Calculations on Bi3Hg (I4/mmm, no. 139) with vdW-DF-cx yield a volume of 28.9 Å³ per atom. With DFT-PBE, we obtain for WTaSi4 (Cmmm, no. 65) a volume of 14.2 Å³ per atom. With SevenNet-l3i5 (machine-learned potential), we obtain for HfZr2N3 (P-3m1) a volume of 12.1 Å³ per atom. Calculations on MoAgO3 (Pm-3m, no. 221) with DFT-PBEsol yield a volume of 11.6 Å³ per atom. Calculations on ScInN2 (P3m1) with PET-MAD-S 1.6 (machine-learned potential) yield a volume of 11.9 Å³ per atom. With PET-OMat-S (machine-learned potential), we obtain for Ag3Zn3Ga2 (Pmm2) a volume of 16.6 Å³ per atom. Experiment gives unstrained CaHBO3 (P21/c) a volume of 10.61 Å³/atom (diffraction). Calculations on sibirskite (CaHBO3) (under biaxial strain of +1% in the (001) plane) with MACE-MPA-0 (machine-learned potential) yield a volume of 11.1 Å³ per atom. With rigid-ion Morse (force field), we obtain for Ba2SrSn3O9 (Cmmm) a volume of 13.8 Å³ per atom. Measurements on unstrained VO2 (P42/mnm) find a volume of 9.77 Å³/atom (diffraction). Calculations on rutile VO2 (P4_2/mnm, no. 136) (under biaxial strain of +1.6% in the (001) plane) with DFT-PBEsol yield a volume of 9.8 Å³ per atom. Calculations on InKAg2F6 (Fm-3m, no. 225) with PET-MAD-S 1.6 (machine-learned potential) yield a volume of 17.6 Å³ per atom. With DFT-PBEsol, we obtain for ordered AuGa0.25Al1.75 (R3m, no. 160) a volume of 18.0 Å³ per atom. As measured, AgCl (Fm-3m) has a volume of 21.33 Å³/atom (diffraction). Calculations on rocksalt AgCl (Fm-3m, no. 225) with DFT-PBEsol yield a volume of 20.2 Å³ per atom. With PBE+rVV10L, we obtain for PbSiP2 (R3m, no. 160) a volume of 26.4 Å³ per atom. With rigid-ion Morse (force field), we obtain for GeSi2O6 (C2, no. 5) (+2% uniaxial deformation along [100]) a volume of 13.9 Å³ per atom. Calculations on antiperovskite NiFe3N with DFT (LDA) (remark: doubtful) yield a volume of 9.6 Å³ per atom. Calculations on CoNd2O4 (Fmmm, no. 69) with DFT-PBEsol (remark: not the ground state) yield a volume of 12.1 Å³ per atom. With SevenNet-0+D3(BJ) (machine-learned potential), we obtain for TeI2 (P4_2/mnm, no. 136) (at a pressure of 2 GPa) a volume of 37.7 Å³ per atom. Experiment gives unstrained LiCl (Fm-3m) a volume of 17.00 Å³/atom (diffraction). Calculations on rocksalt LiCl (under biaxial strain of +0.8% in the (110) plane) with rSCAN yield a volume of 16.9 Å³ per atom. Calculations on La3BaSb3S (P-6m2, no. 187) (at a pressure of 3 GPa) with PET-OMat-S (machine-learned potential) yield a volume of 37.3 Å³ per atom. Measurements on Bi2Mg2Ca (P-3m1) find a volume of 29.57 Å³/atom (173 K, diffraction). With WC, we obtain for Bi2Mg2Ca (P-3m1, no. 164) a volume of 29.9 Å³ per atom. With LAK, we obtain for Sc2GaN3 (P-3m1) a volume of 11.0 Å³ per atom. With PET-MAD-S 1.6 (machine-learned potential), we obtain for Al2CuAg2 (Immm, no. 71) (under biaxial strain of +1% in the (001) plane) a volume of 15.7 Å³ per atom. With rigid-ion Morse (force field), we obtain for Sn3SiO8 (Pmm2) a volume of 11.1 Å³ per atom. With PET-MAD-S 1.6 (machine-learned potential), we obtain for ZnCu3PdV3 (P4mm, no. 99) a volume of 12.9 Å³ per atom.